{"compound": "grattarolaite (Fe3O7P)", "method": "Boltzmann equation in r2SCAN+U", "relative contribution of phonon coherences to the lattice thermal conductivity at room temperature (BTE, r2SCAN+U) [%]": 9.23, "r2SCAN+U average phonon linewidth-to-frequency ratio at room temperature [%]": 3.0}
{"compound": "ScSbS3", "space_group": "Pnma", "system": "wavelength: 405, thickness: 400, diameter: 20, bias: 0.8, gap: HSE06, bands: semilocal", "method": "HSE06, with r2SCAN's spin-orbit correction", "computed photodiode Eg [eV]": 2.07}
{"compound": "GaCo4Mn2Ge", "space_group": "R-3m", "system": "j: 0.55, double counting: fixed, bands: r2scan, kelvin: 600", "method": "r2SCAN+DMFT at 600 K with J = 0.55 eV and a fixed double counting, paramagnetic, with an assumed rate for phonons", "ρ (paramagnetic, DMFT, T = 600 K) [μΩ cm]": 178.7, "paramagnetic-state thermoelectric power at 600 K from dynamical mean-field theory [μV/K]": -17}
{"compound": "Ti2La3LiO9", "space_group": "P21/c", "method": "r2SCANh", "computed VBM–CBM gap [eV]": 4.44}
{"compound": "Li2SrAg2", "space_group": "P4/mmm", "system": "(111) surface", "method": "GGA-PBEsol", "work function [eV]": 3.20}
{"compound": "Na3PaO4", "space_group": "I4/mmm", "system": "(001) surface", "method": "r²SCAN", "surface energy σ [J/m²]": 0.79}
{"compound": "SnZr3O", "space_group": "Cmcm", "method": "Eliashberg theory (on r2SCAN's linear response, with PBEsol's spin-orbit correction)", "superconducting coherence length in the clean limit [nm]": 84.1, "electron–phonon coupling constant times mean square phonon energy (r2SCAN, including any spin–orbit correction) [meV²]": 334, "ω_log (r2SCAN, with any SOC correction) [meV]": 17.2}
{"compound": "WTbC2", "space_group": "Pnma", "method": "r²SCAN", "hyperbolic bandwidth [eV]": 0.00, "CIELAB chroma": 3, "CIE 1976 lightness (L*)": 73.9, "CIELAB a*": 1, "CIELAB yellow-blue coordinate b*": 3, "minimum ħω_p over polarizations [eV]": 2.46}
{"compound": "InMg2AgSe4", "space_group": "Cm", "method": "an optimally tuned hybrid with spin-orbit coupling", "computed VBM–CBM gap [eV]": 1.68}
{"compound": "Cu5Mn3(2 2 1) surface", "space_group": "Cmmm", "method": "r²SCAN", "surface energy σ [J/m²]": 1.58}
{"compound": "AlCo3Mn2", "space_group": "P-3m1", "method": "r²SCAN", "B0 [GPa]": 201}
{"compound": "InYBa2Te5", "space_group": "Cmc21", "method": "AMSET without the carriers' screening of phonons (r2SCAN's bands fitted to HSE06's, with spin-orbit coupling)", "relative contribution of polar optical phonons to hole scattering in the pure crystal at 900 K [%]": 98, "thermoelectric power factor (PF) anisotropy ratio, best/worst axis, with hole doping optimized for the best axis (AMSET, T = 900 K)": 3.0, "maximum p-type power factor along the best axis at 900 K from AMSET [μW/(cm K²)]": 4.8, "electrical conductivity σ computed with AMSET for 10¹⁹ cm⁻³ hole doping at 900 K [S/cm]": 6, "μh (p = 10¹⁹ cm⁻³, 900 K, AMSET) [cm²/Vs]": 4}
{"compound": "OsAsP", "space_group": "P2/m", "method": "r2SCAN+rVV10", "lattice thermal conductivity along the most conductive direction at room temperature (BTE, r2SCAN) [W m⁻¹ K⁻¹]": 34.87}
{"compound": "Ba3Nb2O7", "space_group": "I4/mmm", "system": "temperature: 300", "method": "Boltzmann equation in PET-OMat, on a structure that the potential relaxed and DFT didn't", "remark": "without scattering by electrons or spins; metallic, and in good metals electrons carry most of the heat; the lattice part leaves out scattering by electrons, so may be too high", "average κL at room temperature (MLIP, BTE) [W m⁻¹ K⁻¹]": 3.89, "κL along the highest-κL direction (BTE, MLIP, 300 K) [W m⁻¹ K⁻¹]": 4.58, "lattice thermal conductivity along the least conductive direction at room temperature (BTE, machine-learned potential) [W m⁻¹ K⁻¹]": 2.52, "lattice thermal conductivity anisotropy ratio κ_max/κ_min at room temperature (BTE, machine-learned potential)": 1.82, "mean phonon thermal conductivity κph at room temperature for isotopically pure material (Boltzmann transport, machine-learned force field) [W m⁻¹ K⁻¹]": 3.91, "a-axis lattice thermal conductivity at room temperature (BTE, machine-learned potential) [W m⁻¹ K⁻¹]": 4.58}
{"compound": "M-TaYO4", "space_group": "C2/c", "method": "Boltzmann equation in r2SCAN", "fraction of the phonon thermal conductivity carried by interband tunneling at room temperature (r2SCAN BTE) [%]": 7.11, "ratio of largest to smallest principal lattice thermal conductivity at room temperature from the phonon Boltzmann equation at the r²SCAN level": 1.48, "κ_lat along the lowest-conductivity axis (T = 300 K, r²SCAN) [W m⁻¹ K⁻¹]": 4.36, "average relative linewidth ⟨Γ/ω⟩ at room temperature from the r2SCAN phonon Boltzmann equation [%]": 2.17, "average κL at room temperature (BTE, r2SCAN) [W m⁻¹ K⁻¹]": 5.62}
{"compound": "CuY2TlS4", "space_group": "Cmcm", "method": "HSE", "computed VBM–CBM gap [eV]": 1.78}
{"compound": "SnHf2C MAX phase", "method": "Meep, on r2SCAN", "extinction ratio of the wire-grid polariser at a wavelength of 365 nm [dB]": 28.7, "WGP transmission T (λ = 365 nm) [%]": 65}
{"compound": "chalcopyrite ZnGeSb2(2 1 1) surface", "method": "r2SCAN+rVV10", "surface energy σ [J/m²]": 0.73}
{"compound": "La3Mg7In4", "space_group": "C2/m", "system": "(100) surface", "method": "r2SCAN+rVV10", "work function [eV]": 3.11}
{"compound": "zircon VLuO4", "lab value": "optical gap 3.76 eV (at an unstated temperature, by optical absorption, on a single crystal)", "method": "G0W0@r2SCAN", "onset energy of fast electron-initiated impact ionization (G0W0) [eV]": 9.25, "one-shot GW band gap adopted for the impact-ionization rate calculation [eV]": 5.28, "fast impact ionisation onset E_onset for holes (G₀W₀) [eV]": 16.8, "G0W0 quasiparticle lifetime of electrons 15 eV above the conduction band minimum [fs]": 1.42}
{"compound": "ThCaN2", "space_group": "R-3m", "method": "r2SCANh", "ΔEf [eV/atom]": -1.64}
{"compound": "CuLaBaTe3", "space_group": "Cmcm", "method": "r²SCAN", "total magnetic moment per atom [μ_B/atom]": 0.00}
{"compound": "AlZnSbTe", "space_group": "R3m", "method": "HSE", "computed VBM–CBM gap [eV]": 2.05}
{"compound": "CuEuTeF", "space_group": "P4/nmm", "method": "r²SCAN", "remark": "the magnetic order is undecided", "largest atomic magnetic moment [Bohr magnetons]": 6.76, "spontaneous magnetization [T]": 1.01, "energy of the lowest non-ferromagnetic order relative to the ferromagnetic state [meV per magnetic atom]": 0.0}